Simulation summary

formula	symmetry	system	expt.	theory	remark	V/N [Å3/atom]
Zr8SnGe3	I4mm	-	-	DFT-PBEsol	-	20.2
Ni4CaO8	R-3m	-0.5% uniaxial strain along [0001]	-	DFT-r2SCAN	-	11.8
Sc6TeS12	R-3	-	-	DFT-r2SCAN	-	20.9
wurtzite CdSe	P63mc	at 1 GPa	CdSe (P63mc) at ambient pressure: volume 28.05 Å³/atom (diffraction)	Stillinger-Weber (force field)	-	27.2
Al4CoNiIr2	Cmmm	-	-	HISS	-	12.3
MoGa3	Pm-3m	-	-	DFT-PBEsol	-	15.0
HgCdZn2S3Se	Pm	+1.2% biaxial strain in the (001) plane	-	DFT-r2SCAN	-	23.5
ZrAuAl	P63/mmc	+3% uniaxial strain along [11-20]	-	DFT-HSE06	-	18.5
V3HfSi2C2	P3m1	-	-	r²SCAN+SOC	-	12.2
Zr4N2AsSb	P-6m2	-	-	DFT-r2SCAN	-	16.7
InPt5P	P4/mmm	-	-	DFT-r2SCAN	-	15.8
Ta6CN5	R32	-	-	PET-OMat-S (machine-learned potential)	-	11.0
MgCdSi2P4	I-4	+1.2% biaxial strain in the (001) plane	-	DFT-r2SCAN	-	21.2
CoFe2Ge	P4/mmm	-	-	DFT-r2SCAN	doubtful	12.2
Ga3GeCN3	Pm	at 1.5 GPa	-	DFT-PBEsol	-	11.4
InBa3N3	P6_3/m	-	-	PET-OMat-S+D3(BJ) (machine-learned potential)	-	24.2
CsRb3Sr2Ca2As4	Fmm2	at 1 GPa	-	DFT-r2SCAN	-	36.3
AgSrP	P6_3/mmc	-	volume 23.09 Å³/atom (diffraction)	r²SCAN+D3(BJ)	-	22.9
Ca5MgSSe5	Cm	-	-	DFT-r2SCAN	-	24.7
Heusler AlRu2Nb	-	+0.5% biaxial strain in the (001) plane	unstrained AlRu2Nb (Fm-3m): volume 14.43 Å³/atom (diffraction)	r²SCAN+D3(BJ)	-	14.5
Mn3Mg3Se4Te2	P3m1	+2% biaxial strain in the (0001) plane	-	DFT-r2SCAN	not the ground state	28.8
AlB2-type scandium diboride	-	-	volume 10.08 Å³/atom (diffraction)	r²SCAN+D3(BJ)	-	9.9
B2NP	P-4m2	at 4 GPa	-	MS2	-	8.5
TaLuS4	C2/c	+1.5% uniaxial strain along [001]	-	DFT-r2SCAN	-	21.1
AuAgPt2	P2/m	-	-	HISS	-	16.0
GaIn4As4Sb	R3m	-	-	DFT-PBEsol	-	28.3
ordered MgS0.5Te0.5	P3m1	-	-	DFT-PBEsol	-	27.5
Cu5Ge	R32	-	-	DFT (LDA)	-	11.6
calcium astatide	P-3m1	-	-	DFT (LDA)	-	40.6
ScAgO2	P6_3/mmc	-	-	DFT-PBEsol	-	13.5
RuV2Ti	Immm	-	-	AM05	-	13.6
MoIr	P4/mmm	-	MoIr (Pmma): volume 14.64 Å³/atom (diffraction)	DFT-r2SCAN	-	14.8